BaMnBi2O8 (C2/m) by PBEsol => total magnetic moment per atom 0.25 μ_B/atom
Heusler NbCo2Al by LDA+SOC => DOS within ~0.2 eV of EF 0.753 states/eV per atom, largest local magnetic moment (spin contribution) 0.829 μB, maximum absolute m_orb over all atomic sites 0.031 μB; vs expt.: ordered moment = 0.67 μB (for Co)